Calculated properties

GGA-PBEsol run on Cs1 La1 S2 (R-3m) finished: ρ = 4.418 g/cm^3, mean NN distance = 3.043 Å, cell parameter a = 4.287 Å, lattice constant c = 23.80 Å, average nearest-neighbor distance at the 6-coordinate Cs site = 3.497 Å [experimental value: a = 4.303, c = 24.088 Å]